DFT results

At the r2SCAN+D4 level, zinc-blende GaN (F-43m) (+1% biaxial strain in the (110) plane) shows a volume of 11.5 A^3/atom. In experiments on unstrained GaN (P63mc), the volume is 11.52 Å³/atom (diffraction).
At the DFT (LDA) level, AgSn2 (Fm-3m) shows a volume of 24.1 A^3/atom.
According to DFT (PBEsol), ZrRuN2 (R-3m) (at 10 GPa) has a volume of 10.0 A^3/atom.
At the DFT (PBEsol) level, rock-salt LiCl (Fm-3m) (+1.6% biaxial strain in the (110) plane) shows a volume of 16.6 A^3/atom. Experiment gives unstrained LiCl (Fm-3m) a volume of 17.00 Å³/atom (diffraction).
At the DFT (PBE) level, cubic K2SiF6 (Fm-3m) (+1% biaxial strain in the (001) plane) shows a volume of 16.0 A^3/atom. When unstrained K2SiF6 (Fm-3m) is measured, the volume is 14.99 Å³/atom (diffraction).
According to DFT (PBEsol), SnSi₃ (No. 115) has a volume of 23.2 A^3/atom.
At the DFT (LDA) level, Cs2LiVS4 (Fddd) (-1.2% uniaxial strain along [010]) shows a volume of 27.5 A^3/atom. In experiments on unstrained Cs2LiVS4 (Fddd), the volume is 29.98 Å³/atom (diffraction).
According to EAM (force field), Fe₆CoPt (No. 123) has a volume of 11.5 A^3/atom.